Calculated properties

PBEsol run on Co (P6_3/mmc, no. 194), cleavage fracture on a (0001) plane decorated with Y_Co substitutional defects, 4.78 Y per nm² or 1 per 4 primitive cells of the plane, neutral cell, cut between atomic planes 1.98 Å apart, with Y on the relaxed surface after cleaving finished: vacuum work function (of the face with Y) = 2.4 eV
r2SCAN+rVV10 run on bare β-Mo2N(001) (remark: the surface is metastable, as it has a lower form) finished: vacuum work function = 3.8 eV
PBEsol run on Cu(100) with 25% of its top-layer atoms replaced by In (remark: the added element's arrangement is assumed) finished: vacuum work function = 4.5 eV
RPBE on rescaled PBEsol geometries run on (30-31)-oriented Ru surface (P6_3/mmc, no. 194), unreconstructed, terrace ending in a close pair of planes, vicinal to (10-10), lowest-energy edge termination in PBEsol, whose least coordinated atom is Ru with 8 neighbours (remark: not checked against measurements) finished: vacuum work function = 4.6 eV; vs measured: Ru (hcp, P63/mmc): work function = 4.71 eV (298 K)
RPBE//rev-vdW-DF2 run on (301)-oriented CoSi surface (P2_13, no. 198), outer planes as cut: Co/Co/Co/Si at depths of 0.0/0.1/0.3/0.6 Å (remark: not checked against measurements) finished: vacuum work function = 4.2 eV; vs measured: CoSi (P213): work function = 4.87 eV (polycrystal)
RPBE on rescaled PBEsol geometries run on W (Im-3m, no. 229), crystal surface cut parallel to the (6 5 -1) plane, unreconstructed, vicinal to (110) (remark: not checked against measurements) finished: vacuum work function = 4.5 eV
optB88-vdW//rev-vdW-DF2 run on (201)-oriented HfSi surface (Pnma, no. 62), outer planes as cut: Hf/Hf/HfSi/Si at depths of 0.0/0.1/0.7/1.4 Å, axes: 6.9 × 3.8 × 5.2 Å (remark: not checked against measurements) finished: vacuum work function = 3.8 eV
optB88-vdW//rev-vdW-DF2 run on (001)-oriented CuAl surface (C2/m, no. 12), outer planes as cut: AlCu/Al/Cu/Cu at depths of 0.0/0.1/1.3/1.4 Å, axes: 12.1 × 4.1 × 6.9 Å (remark: not checked against measurements) finished: vacuum work function = 4.1 eV
RPBE run on Rh(111) with 25% of its top-layer atoms replaced by Sb (remark: the added element's arrangement is assumed) finished: vacuum work function = 4.6 eV
optB88-vdW//rev-vdW-DF2 run on (10-11)-oriented WAl5 surface (P6_322, no. 182), outer planes as cut: Al/W/Al/Al at depths of 0.0/0.3/0.6/1.0 Å (remark: not checked against measurements) finished: vacuum work function = 4.2 eV
optB88-vdW//rev-vdW-DF2 run on ZrAl3 (I4/mmm), (101) surface, outer planes as cut: Al/Al/Al/Al at depths of 0.0/0.5/1.0/1.5 Å, number 2 by rising energy of 2 such terminations, which differ deeper down, axes: 4.0 × 4.0 × 17.3 Å (remark: not checked against measurements) finished: vacuum work function = 4.2 eV; vs measured: ZrAl3 (phase not stated): work function = 3.31 eV (1400 K, approximate)
PBEsol run on MoSi2, crystal surface cut parallel to the (2 1 -1) plane, C11b structure, unreconstructed, vicinal to (110), second lowest-energy edge termination in PBEsol at midway chemical potentials, whose least coordinated atom is Si with 5 neighbours, with 1 more Si atom per period than the crystal and its terraces would have (remark: not checked against measurements) finished: vacuum work function = 5.0 eV
LDA on rescaled PBEsol geometries run on (855)-oriented Mo surface (Im-3m, no. 229), unreconstructed, vicinal to (211) (remark: not checked against measurements) finished: vacuum work function = 4.3 eV; vs measured: Mo (bcc, Im-3m): work function = 4.3 eV (approximate)
r2SCAN+rVV10 on rescaled PBEsol geometries run on RuAl (Pm-3m, no. 221), crystal surface cut parallel to the (3 -1 1) plane, unreconstructed, vicinal to Al-ended (100), third lowest-energy edge termination in PBEsol at midway chemical potentials, whose least coordinated atom is Al with 7 neighbours, with 1 fewer Al atom per period than the crystal and its terraces would have (remark: not checked against measurements; run without spin, though a magnetic state lies lower) finished: vacuum work function = 4.3 eV
r2SCAN+rVV10 run on Ir(111) with Zn in a quarter of its top layer (remark: the program warned about an electronic state; the added element's arrangement is assumed) finished: vacuum work function = 5.3 eV
rev-vdW-DF2 run on (10-10)-oriented NbSi2 surface (P6_422, no. 181), outer planes as cut: Si2/Si/Nb2/Si at depths of 0.0/0.7/1.4/2.2 Å (remark: not checked against measurements) finished: vacuum work function = 4.6 eV; vs measured: NbSi2 (P6222): work function = 4.34 eV
optB88-vdW//rev-vdW-DF2 run on (021)-oriented ZrSi2 surface (Cmcm, no. 63), outer planes as cut: Si/Si/Zr/Zr at depths of 0.0/0.4/1.0/1.3 Å, axes: 3.7 × 14.8 × 3.7 Å (remark: not checked against measurements) finished: vacuum work function = 4.9 eV; vs measured: ZrSi2 (Cmcm): work function = 3.9 eV
optB88-vdW//rev-vdW-DF2 run on (001)-oriented RhSi surface (Pnma, no. 62), outer planes as cut: Rh/Si/Si/Rh at depths of 0.0/0.9/1.7/2.6 Å, axes: 5.6 × 3.1 × 6.4 Å (remark: not checked against measurements) finished: vacuum work function = 4.8 eV
optB88-vdW//rev-vdW-DF2 run on (10-13)-oriented VSi2 surface (P6_222, no. 180), outer planes as cut: Si/V2/Si/Si2 at depths of 0.0/0.3/0.7/1.0 Å (remark: not checked against measurements) finished: vacuum work function = 4.2 eV; vs measured: VSi2 (P6222): work function = 3.2 eV (298 K)
rev-vdW-DF2 run on (101)-oriented IrSi surface (Pnma, no. 62), outer planes as cut: Si/Si/Si/Ir2 at depths of 0.0/1.0/1.5/1.7 Å, axes: 5.6 × 3.3 × 6.3 Å (remark: not checked against measurements) finished: vacuum work function = 5.1 eV; vs measured: IrSi (Pnma): work function = 5.08 eV (photoemission in UHV)
RPBE on rescaled PBEsol geometries run on (221)-oriented Al surface (Fm-3m, no. 225), unreconstructed, vicinal to (111) (remark: not checked against measurements) finished: vacuum work function = 4.0 eV; vs measured: Al (Fm-3m): work function = 4.28 eV (clean metal electrode)
r2SCAN run on (111)-oriented AuAl2 surface (Fm-3m, no. 225), fluorite-type structure, 17.3 Å slab, relaxed in the 1×1 cell, cut between atomic planes 1.73 Å apart, with Al outermost on both sides finished: vacuum work function = 4.5 eV
LDA on rescaled PBEsol geometries run on WSi2, crystal surface cut parallel to the (2 2 -1) plane, C11b structure, unreconstructed, vicinal to (110), lowest-energy edge termination in PBEsol at midway chemical potentials, whose least coordinated atom is Si with 5 neighbours, with 1 more Si atom per period than the crystal and its terraces would have (remark: not checked against measurements) finished: vacuum work function = 4.6 eV
rev-vdW-DF2 run on (111)-oriented NiSi surface (Pnma, no. 62), outer planes as cut: Si/Ni/Ni/Si at depths of 0.0/0.7/1.0/1.7 Å, axes: 5.2 × 3.4 × 5.6 Å (remark: not checked against measurements; the surface reconstructs far from this termination) finished: vacuum work function = 4.9 eV; vs measured: NiSi (Pnma): work function = 4.82 eV